Simulation summary

Ba3Sc2Cu2O5S2 (I4/mmm), -2.25% uniaxial strain along [001], other dimensions held
functional: r²SCAN50
calculated VBM–CBM gap: 5.88 eV
experiment: unstrained Ba3Sc2Cu2O5S2 (I4/mmm): band gap 3.27 eV (powder, diffuse reflectance)

Sn7Ge6Pb2Si (Pm)
functional: HISS
calculated VBM–CBM gap: 0.00 eV

Ir2RhNi (I-4m2)
functional: DFT (r2SCAN)
calculated VBM–CBM gap: 0.00 eV

MgTi5 (P-6m2), at 15 GPa
functional: DFT (PBEsol)
calculated VBM–CBM gap: 0.00 eV

silicon disulfide (Pna21), +0.75% biaxial strain in the (001) plane
functional: hybrid DFT (HSE06)
calculated VBM–CBM gap: 4.18 eV

chalcopyrite copper gallium sulfide (I-42d)
functional: PBE0
calculated VBM–CBM gap: 2.84 eV
experiment: band gap 2.4 eV (chalcopyrite, direct)

CsCaLaI6 (P312)
functional: DSH
calculated VBM–CBM gap: 6.10 eV

ordered In0.4Ga0.6P0.6As0.4 (R3m), +1% biaxial strain in the (11-20) plane
functional: HSE03
calculated VBM–CBM gap: 0.59 eV

CaZn3Se3Te (R3m)
functional: hybrid DFT (HSE06)
calculated VBM–CBM gap: 1.63 eV

Hf2SnS3Se3 (P3m1), +3% biaxial strain in the (0001) plane
functional: B3LYP+SOC
calculated VBM–CBM gap: 1.35 eV

Ca2Mg3Pd (R-3m)
functional: optPBE-vdW
calculated VBM–CBM gap: 0.00 eV

CsKSe (P42/mmc), on the lattice of CsRbSe
functional: revM11
calculated VBM–CBM gap: 5.75 eV

Ti2Si3C5 (P3m1)
functional: DD-r²SCANH
calculated VBM–CBM gap: 1.96 eV

TaZrC (P3m1), on the lattice of HfZrC
functional: hybrid DFT (HSE06)
calculated VBM–CBM gap: 0.00 eV

TiMoGe4 (Cmmm)
functional: DFT (PBEsol)
calculated VBM–CBM gap: 0.00 eV

Ta2V3 (Fmmm)
functional: HSE12s
calculated VBM–CBM gap: 0.00 eV